DFT results

When the neutral Ga vacancy (VGa) (site 3 of 4) in ordered In0.2Ga0.8N [Cm] (30-atom cell, from the pure elements) is calculated with r2SCAN+D3(BJ), the formation energy is 7.55 eV.
When Ga-site Zn (ZnGa) in Ni2AuGa [P4/mmm] (1 in 8) is calculated with hybrid DFT (HSE06), the substitution energy is 0.58 eV.
When the (11-20) surface of BaSrAg2Zn2 [P-3m1] (6.9 Å film) is calculated with DFT-PBEsol, the surface energy is 0.75 J/m2.
When Mg2Pt9Ga [P4/mmm] is calculated with DFT (r2SCAN), the density of states within about 0.4 eV of the Fermi level is 0.695 states/eV per atom.
We ran DFT-PBEsol on Ta-site Zr (ZrTa) (site 1 of 2) in LaYTa2O8 [C2] (1 in 4) and found that its substitution energy is 1.22 eV.
When InGaAs2 [Pmm2] is calculated with r2SCAN+D3(BJ), the calculated widest gap near the Fermi level is 0.363 eV and the calculated gap between filled and empty levels is 0.363 eV. When Ga0.5In0.5As (alloy) is measured, the band gap is 0.8 eV (polycrystal, 100 K, direct, n = 5e16 to 2.5e18 cm-3, photoconductivity).
When O-site H (HO) (site 3 of 4) in lanarkite-type Pb2MoO5 (1 in 20) is calculated with r2SCAN+rVV10 (remark: doubtful), the calculated widest gap near the Fermi level is 2.101 eV. As measured, undoped Pb2MoO5 (C2/m) has a band gap of 4.25 eV (single crystal, optical absorption edge).
When Ge-site As (AsGe) in Ti4Co7Ge6 [Im-3m] (1 in 12) is calculated with DFT (r2SCAN), the substitution energy is -0.12 eV.
When the (100) surface of MgZn4S4Se [Imm2] (7.7 Å film) is calculated with hybrid DFT (HSE06), the calculated band gap is 3.37 eV.
We ran rSCAN on SrZrO3 [Pnma] and found that its median energy of the optical transitions is 8.891 eV.
We ran hybrid DFT (HSE06) on Cd substituting for Ga (site 4 of 5) in InGa5P4As2 [Cm] (1 in 15) (remark: doubtful: it includes the strain energy of another functional's geometry) and found that its substitution energy is 1.60 eV.
We ran PBEsol+DMFT on a (11-20) slab of VPdS2 [P-6m2] (7.7 Å film) and found that its calculated band gap is 0.00 eV.
We ran hybrid DFT (HSE06) on La substituting for Ba in Ba6Pt2Au [P-31m] (1 in 18) and found that its density of states within about 0.4 eV of the Fermi level is 0.611 states/eV per atom.
We ran DFT (r2SCAN) on Pb-site Bi (BiPb) in MgPbSn2Te4 [P2/m] (1 in 4) (remark: doubtful) and found that its net spin moment of the cell is 0.349 μB and its largest spin moment on one atom is 0.135 μB.
We ran PBEsol+U on the (11-20) surface of Mg2NiO3 [P-3m1] (8.9 Å film) (remark: doubtful: it includes the strain energy of another functional's geometry) and found that its surface energy is 2.31 J/m2.
When a sheet of FePd2O6 [P-31m] (1 layer) is calculated with r2SCAN+rVV10 (remark: doubtful), the magnetic moment is 0.44 μB/atom.